Computed values

Formula  Symmetry  Case  Method  Remark  Result  lab value
In2Al2SbAsP2  Pmm2  (3,3) superlattice  PBEsol  -  computed E_gap 0.25 eV  -
MnFe6Co  Amm2  -  LDA  -  density of states within about 0.4 eV of the Fermi energy 1.226 states/eV per atom; spin polarization P close to the Fermi level 24.32 %; largest local magnetic moment (spin contribution) 2.207 Bohr magnetons  -
anatase TiO2  -  -  PET-OMat-S (machine-learned potential)  -  atomic volume 11.7 Å³/atom  volume 11.37 Å³/atom (298 K, diffraction)
SnGeSi4  I-4m2  (1,1) superlattice  rSCAN  -  bulk modulus K 81 GPa  -
TiCrCo2Sb2  R3m  -  SevenNet-l3i5 (machine-learned potential)  -  enthalpy of formation -0.32 eV per atom  -
AgInTe2  I-42d  -  HSE06@PBE  -  computed E_gap 0.86 eV  band gap 1.03 eV
RbLiSe2  P63/mmc  -  PBE+D3(BJ)  -  average electron effective mass 0.63 m_0  -
AsSbSe2Te  -  2D form, 2L, parallel orientation, Se eclipsing Se  HSE03  doubtful  E_vac − E_VBM 5.48 eV  -
PtS2  -  sheet  HSE06  -  E_vac − E_VBM 7.11 eV  -
InS  -  2D form, 2L, θ = 180°, S-over-hollow registry  PBE+D3(BJ)  -  computed E_gap 1.36 eV  -
Fe2MnCoPd2Ni2  Pmmm  (1,1) superlattice  LAK  -  magnetic moment per atom 1.72 μB/atom  -
Hf3Zr3C2N2  R32  (1,1) superlattice  MACE-MPA-0 (machine-learned potential)  -  enthalpy of formation -1.14 eV per atom  -